Calculated properties

Compound & Symmetry & Case & measured & Functional & Remark & Calculated bandgap energy [eV] \\
\hline
C1 F5 N1 O1 & Cm, no. 8 & - & - & rev-vdW-DF2 & - & 3.42 \\
F5 Rb1 Sn2 & Fmm2, no. 42 & - & - & r2SCAN+rVV10 & - & 3.79 \\
O3 Rb2 Sn2 & R$\bar{3}$m, no. 166 & - & - & HSE06 & - & 1.65 \\
B1 Ca3 N3 & P4/mmm, no. 123 & - & - & HSE06 & - & 1.43 \\
Au1 Li1 Se1 & Fddd, no. 70 & - & - & HSE06 & - & 2.25 \\
Cs1 F3 Pb1 & Ima2, no. 46 & - & - & PBEsol & - & 3.01 \\
SrCaSe2S2 & F222 & - & - & HSE06+D3 & - & 1.64 \\
Ag1 B1 Se2 & I$\bar{4}$2d, no. 122 & - & - & HSE06 & - & 2.56 \\
AgGaGeS4 & I-4 & - & AgGaGeS4 (Fdd2): band gap = 2.95 eV & TASK & - & 3.07 \\
Cd1 I1 & P$\bar{3}$m1, no. 164 & - & - & HSE06 & - & 2.46 \\
F1 O2 Rb1 Se1 & Cc, no. 9 & - & - & HSE06 & - & 4.05 \\
Mn1 Ni1 P1 & P$\bar{6}$2m, no. 189 & - & - & r2SCAN & - & 0.00 \\
cubic perovskite BaSnO$_{3}$ & - & start: r²SCAN & band gap = 3.1 eV (perovskite) & GW (G0W0 from r2SCAN) & - & 3.11 \\
Cu2 Si2 Th1 & I4/mmm, no. 139 & - & - & r2SCAN+rVV10 & - & 0.00 \\
AcZnPO & P4/nmm & - & - & HSE06 & - & 1.25 \\
Bi1 In1 Te2 & R$\bar{3}$m, no. 166 & - & - & HSE06 & - & 0.00 \\
SrMn2P2 & P-3m1 & - & - & HSE06 & - & 0.79 \\
I1 O6 Sc1 Se1 & P3, no. 143 & - & - & HSE06 & - & 4.68 \\
half-Heusler HfPtSn & - & - & - & GW (G0W0 from r2SCAN) & - & 1.15 \\
Bi1 I1 S1 & Pnma, no. 62 & - & band gap = 1.56 eV (experimental value quoted from Springer Materials) & HSE06+D3 & - & 2.43 \\
Dy1 Sn1 Zn1 & P6$_{3}$/mmc, no. 194 & - & - & r2SCAN & 4f levels left out & 0.00 \\
Cl1 Cs2 N1 O3 & Cm, no. 8 & - & - & HSE06 & - & 5.17 \\
Ca4 F2 Tl3 & I4/mmm, no. 139 & - & - & r2SCAN+rVV10 & - & 0.00 \\
SbTeCl & P3m1 & - & - & G0W0 with spin-orbit coupling & - & 1.47 \\
Bi2 Cs1 Cu1 S4 & Cmcm, no. 63 & - & - & r2SCAN & - & 0.60 \\
Au1 Li7 N2 & Cmmm, no. 65 & start: r²SCAN & - & GW (G0W0 from r2SCAN) & - & 0.57 \\
Li1 O2 Sb1 & C2/c, no. 15 & - & - & HSE06 & - & 2.85 \\
delafossite AgScO2 & R-3m & - & optical gap = 3.8 eV (powder, diffuse reflectance) & GW (G0W0 from r2SCAN) & - & 3.71 \\
Lu1 Ni1 P1 & I4$_{1}$md, no. 109 & - & - & r2SCAN & - & 0.00 \\
K6Ti2O7 & P21/c & - & - & HSE06 & - & 5.13 \\
Ba1 Ni2 O6 Sm1 & P4/mmm, no. 123 & - & - & r2SCAN & 4f levels left out & 0.00 \\
Ag1 P1 Rb2 & Cmcm, no. 63 & start: r²SCAN & - & GW (G0W0 from r2SCAN) & - & 2.09 \\